Calculations on AsMoSi (P4/nmm, no. 129) with r2SCAN yield a density of states N(E) averaged over approximately E_F ± 0.4 eV of 0.523 states/eV per atom.
Calculations on the point defect Cd_{Ga} in GaInO4Zn (R3m, no. 160) (1-in-4 replacement) with PBE (remark: doubtful: the moment doesn't fit the electron count, so bands are partly filled on this k-mesh) yield a net magnetic moment of the simulation cell (spin only) of 0.898 Bohr magnetons and a highest spin moment of any atom of 0.136 Bohr magnetons.
Calculations on DyNiSb (F-43m) with r2SCAN yield a density of states N(E) averaged over approximately E_F ± 0.2 eV of 2.443 states/eV per atom, a mean magnitude of the group velocity on the Fermi surface of 0.354 10⁵ m/s, a DOS spin polarization near E_F of -96.95 % and a highest spin moment of any atom of 4.906 Bohr magnetons.
With PBEsol, we obtain for the point defect Va_{B}^{0} (site 2 of 2) in B4MoV (Pmmm, no. 47) (24-atom supercell) a mean radial displacement of the defect's first coordination shell (positive outward) of -0.030 Å and a maximum host-atom displacement of 0.045 Å.
Calculations on the (0 1 0) ordered W0.5Mo0.5 surface (Cmmm, no. 65) (4.5 Å thick layer) with PBE (remark: doubtful) yield a density of states N(E) averaged over approximately E_F ± 0.2 eV of 1.202 states/eV per atom.
With PBEsol, we obtain for Ag2Na (Fd-3m, no. 227) a density of states N(E) averaged over approximately E_F ± 0.4 eV of 0.282 states/eV per atom.
Calculations on the (110) surface of zinc-blende InP (F-43m) (6.2 Å film) with PET-OMat-S (machine-learned potential) yield a surface energy γ of 0.6 J/m^2. As measured, it has a surface energy of 0.86 J/m² (single crystal, (110) face, indentation bend fracture).
With PBEsol, we obtain for the (10-10) surface of Ni6Ge2P (P-62m) (21.2 Å film) a density of states N(E) averaged over approximately E_F ± 0.2 eV of 0.327 states/eV per atom.
Calculations on Cd2Al4Se3S5 (Cm) with LDA yield a V/N of 20 Å3/atom.
With PBEsol, we obtain for AgAuMg2 (P4/mmm, no. 123) a calculated density of 8.430 g/cm³, a mean nearest-neighbour distance of 2.828 Å, an average bond length from Au to its 8 closest atoms of 2.828 Å and an average bond length from Ag to its 8 closest atoms of 2.828 Å.
Calculations on Ca2CrReO6 (Fm-3m) with PBE+U (remark: doubtful) yield a calculated VBM–CBM gap of 0.0 eV.
Calculations on the (0 0 1) S2Sn surface (Fd-3m, no. 227) (5.2 Å thick layer) with HSE06 yield a calculated minimum direct band gap of 2.339 eV. In experiments on bulk S2Sn (P-3m1), the smallest direct gap is 2.88 eV (optical measurement).